{"formula": "(110)-oriented cubic AlSb surface", "case": "film 17.6 angstroms in thickness", "experiment": "bulk AlSb (F-43m): smallest direct gap 2.2 eV (Gamma-point gap)", "xc": "HSE06@PBE", "calculated direct band gap [eV]": 1.868}
{"formula": "SnPb2S2Se", "sg": "P3m1", "xc": "HSEsol", "calculated direct band gap [eV]": 0.520}
{"formula": "(11-20)-oriented Al2PAs surface", "sg": "R3m", "case": "film 11.9 angstroms in thickness", "xc": "TPSS", "calculated direct band gap [eV]": 1.582}
{"formula": "(100)-oriented Ga5AsSb4 surface", "sg": "I-4", "case": "film 14.3 angstroms in thickness", "experiment": "bulk GaAs0.2Sb0.8 (alloy, F-43m): band gap 0.68 eV (polycrystal, 300 K, optical)", "xc": "PBEsol", "calculated direct band gap [eV]": 0.787}
{"formula": "alpha-quartz GeO2", "sg": "P3221", "experiment": "band gap 6.6 eV (hexagonal, quartz type)", "xc": "PBE0@PBE", "calculated direct band gap [eV]": 5.875}
{"formula": "Cd2I3Cl", "sg": "R-3m", "case": "sheet, 3 layers", "xc": "HSE06@PBE", "calculated direct band gap [eV]": 2.891}
{"formula": "MoW2Si6", "sg": "C222", "xc": "HSE06", "calculated direct band gap [eV]": 0.997}
{"formula": "LiAg3Cl4", "sg": "C2/m", "xc": "HSE06@PBE", "calculated direct band gap [eV]": 2.949}
{"formula": "Ta2O5", "sg": "Cmmm", "case": "(010) surface, 6.5 Å film", "experiment": "bulk Ta2O5 (Amm2): band gap 4.0 eV (powder, diffuse reflectance)", "xc": "PBE", "calculated direct band gap [eV]": 3.041}
{"formula": "3R-MoSe2", "case": "2D slab, 1L", "experiment": "bulk MoSe2 (2H, P63/mmc): smallest direct gap 1.69 eV (single crystal, 77 K, A exciton series limit, E perpendicular to c, exciton absorption series)", "xc": "rev-vdW-DF2", "calculated direct band gap [eV]": 1.510}
{"formula": "(100)-oriented t-HfO2 surface", "case": "film 19.5 angstroms in thickness", "experiment": "bulk HfO2 (monoclinic, P21/c): smallest direct gap 5.61 eV (powder, 300 K, diffuse reflectance)", "xc": "r2SCAN", "calculated direct band gap [eV]": 4.364}
{"formula": "Bi4S3Te3", "sg": "C2/m", "case": "sheet, 1 layer", "experiment": "bulk Bi2Te1.5S1.5 (alloy, R-3m): band gap 0.2 eV (ARPES at 10-80 K)", "xc": "PBE+D3(BJ)", "calculated direct band gap [eV]": 0.764}
{"formula": "ZrHfSe4", "sg": "P2_1/m", "case": "2D slab, N = 2 layers", "xc": "HSE03", "calculated direct band gap [eV]": 0.814}
{"formula": "Sb4Se3Te3", "sg": "C2/m", "case": "sheet, 2 layers", "xc": "HSE06+D3(BJ)", "calculated direct band gap [eV]": 0.688}
{"formula": "(11-20)-oriented Hg2MgS3 surface", "sg": "P3m1", "case": "film 6.2 angstroms in thickness", "xc": "HSE06@PBE", "calculated direct band gap [eV]": 2.337}
{"formula": "(010)-oriented AlGa2InP4 surface", "sg": "Cm", "case": "film 3.9 angstroms in thickness", "xc": "HSE06@PBE", "calculated direct band gap [eV]": 2.881}